SnBiGaTe4 in R3m was studied in DFT-PBEsol (remark: doubtful: it includes the strain energy of another functional's geometry), where its E_form equals -0.27 eV/atom.
CoTiNiAl in Pmmm was studied in DFT-PBEsol, where its E_form equals -0.54 eV/atom.
Within DFT-PBE, LaCrNi2Tl6 in Pmmn is found to have an E_form of 0.09 eV/atom.
Ti2MoCN2 in Imm2 was studied in DFT-PBEsol, where its E_form equals -1.20 eV/atom.
VNbC2 in R-3m was studied in PET-MAD-S 1.6 (machine-learned potential), where its E_form equals -0.62 eV/atom.
Within DFT (r2SCAN), SnSi2Ge3 in Imm2 is found to have an E_form of 0.05 eV/atom.
Within DFT-PBE, InAlSb2 in Ima2 is found to have an E_form of -0.15 eV/atom.
SrZrO3 in P4/mbm was studied in DFT-PBEsol, where its E_form equals -3.39 eV/atom. As measured, SrZrO3 (Pnma) has a formation enthalpy of -1767.3 kJ/mol (298 K).
6H-SiC in P63mc was studied in WC (remark: doubtful: it includes the strain energy of another functional's geometry), where its E_form equals -0.26 eV/atom. Experimentally, it has a formation enthalpy of -65.2 kJ/mol (6H, 298 K).
rutile NbO2 in P42/mnm was studied in DFT-PBE, where its E_form equals -2.55 eV/atom. When NbO2 (P42/mnm) is measured, the formation enthalpy is -797 kJ/mol (rutile type).
Within DFT (LDA), ZrAgGe in I4/mmm (remark: doubtful: it includes the strain energy of another functional's geometry) is found to have an E_form of -0.57 eV/atom.
ScYAl2O6 in P-3m1 was studied in optB88-vdW, where its E_form equals -3.59 eV/atom.
Within DFT-PBEsol, BaBi2 in Cmcm is found to have an E_form of -0.68 eV/atom.
Within DFT (r2SCAN), Pt8GeSi7 in Pm is found to have an E_form of -0.66 eV/atom.
beta-quartz GeO2 was studied in MACE-MPA-0 (machine-learned potential), where its E_form equals -1.74 eV/atom. Measurements on GeO2 (P3121) find a formation enthalpy of -550 kJ/mol (298 K, thermochemical tables).
Within DFT (r2SCAN), Al4NP2Sb in P-4m2 is found to have an E_form of -0.55 eV/atom.
Within DFT-PBE, SrNi2As2 in I4/mmm is found to have an E_form of -0.67 eV/atom.
CoPt3Ni2Si3 in P3m1 was studied in DFT (LDA) (remark: doubtful: it includes the strain energy of another functional's geometry), where its E_form equals -0.35 eV/atom.
wurtzite CdS in P63mc (started as wurtzite) was studied in revPBE+D3(BJ) (remark: doubtful: it includes the strain energy of another functional's geometry), where its E_form equals -0.68 eV/atom. In experiments on it, the formation enthalpy is -161.9 kJ/mol, or -0.839 eV/atom (greenockite, 298.15 K).
Within MACE-MPA-0 (machine-learned potential), SnGe4Te5 in Cm is found to have an E_form of -0.15 eV/atom.
cubic Laves phase HfW2 was studied in SevenNet-l3i5 (machine-learned potential), where its E_form equals -0.19 eV/atom.
Within DFT-PBE, ScAuAl in F-43m is found to have an E_form of -0.60 eV/atom.
Within DFT-PBE, Li3In in I4/mmm is found to have an E_form of -0.23 eV/atom.
Within DFT (r2SCAN), NaLiPd6 in C2/m is found to have an E_form of -0.12 eV/atom.